[r2SCAN+D4] NOCl3 in P21/m: cell volume per atom = 25.5 A^3/atom
[r2SCAN+U+rVV10] thallium manganese chloride in Pnma, #62: cell volume per atom = 24.7 A^3/atom
[DFT (r2SCAN)] TiBeGe in I4/mmm: cell volume per atom = 13.5 A^3/atom
[r2SCAN+U] zinc metavanadate in C222₁, #20: cell volume per atom = 24.1 A^3/atom [measured: ZnV2O6 (C2): volume = 11.07 Å³/atom (diffraction)]
[DFT (r2SCAN)] barium rhodium fluoride (BaRhF₈) in P-1, #2: cell volume per atom = 13.8 A^3/atom
[r2SCAN+U] Sn2SiO4 in C2/c: cell volume per atom = 17.7 A^3/atom
[r2SCAN+rVV10] CmSbBr₆ in R3, #146: cell volume per atom = 34.8 A^3/atom
[DFT (r2SCAN)] Sr2Ag2I in P-6m2: cell volume per atom = 33.9 A^3/atom
[r2SCAN+U] FeCrO₃(PO₄) in P1, #1: cell volume per atom = 12.5 A^3/atom
[DFT-PBE] GdMgAu2 in Fm-3m: cell volume per atom = 21.5 A^3/atom
[DFT (r2SCAN)] TmAgF4 in Cmcm: cell volume per atom = 12.6 A^3/atom
[r2SCANh] sodium tellurite in Cc, #9: cell volume per atom = 14.8 A^3/atom [measured: Na2TeO3 (P21/c): volume = 14.67 Å³/atom (diffraction)]
[DFT (r2SCAN)] CuPt-type InGaP₂: cell volume per atom = 23.0 A^3/atom
[DFT (r2SCAN)] lithium hydrosulfide in C2, #5: cell volume per atom = 15.8 A^3/atom [measured: LiHS (Ama2): volume = 15.90 Å³/atom (diffraction)]
[DFT (r2SCAN)] Zn₄GaAsS₄ in I-4, #82: cell volume per atom = 20.4 A^3/atom
[DFT-PBE] titanium cobalt beryllium silicide (Ti₃Co₃BeSi₂) in P-62m, #189: cell volume per atom = 12.5 A^3/atom